ScCrB4 (scandium chromium boride) in Cmmm
functional: OFR2
volume: 8.9 Å³/atom

CsCl-type BaS, P = 3 GPa
functional: DFT (r2SCAN)
volume: 26.7 Å³/atom
experimental value: BaS (Fm-3m) at ambient pressure: volume = 32.58 Å³/atom (diffraction)

Ta2Sn3Te10 in P-3m1, +1% biaxial strain in the (0001) plane
functional: rev-vdW-DF2
volume: 30.2 Å³/atom

Mg-Au-Ga compound Mg2Au2Ga in Immm
functional: DFT (PBEsol)
volume: 18.6 Å³/atom

MgSnSSe in P2/m, P = 9 GPa
functional: DFT (PBEsol)
volume: 19.9 Å³/atom

InGa5B2Sb8 in R3m
functional: PET-OMat-S (machine-learned potential)
volume: 27.7 Å³/atom

Zr2S (zirconium sulfide) in P6_3/mmc, P = 10 GPa
functional: OFR2
volume: 18.7 Å³/atom

MnGeTe3 in R-3, ferromagnetic (0001) planes stacked antiferromagnetically
functional: rev-vdW-DF2
volume: 27.2 Å³/atom

ZnAl2Se4 (zinc aluminum selenide) in R-3m, biaxially strained by +2% in the (0001) plane
functional: r²SCAN+D3(BJ)
volume: 23.9 Å³/atom
experimental value: unstrained ZnAl2Se4 (I-4): volume = 23.58 Å³/atom (diffraction)

Y-Pd-Al compound YPd5Al2 in I4/mmm
functional: DFT (r2SCAN)
volume: 15.7 Å³/atom

C3H6N8 in P-1, P = 1 GPa
functional: r²SCAN+D3(BJ)
volume: 8.0 Å³/atom
experimental value: C3H6N8 (P-1) at ambient pressure: volume = 8.57 Å³/atom (150 K, diffraction)

Lu2Cu2SrPbS6 in Amm2, under uniaxial strain of +1.5% in the [100] direction
functional: DFT (PBEsol)
volume: 20.4 Å³/atom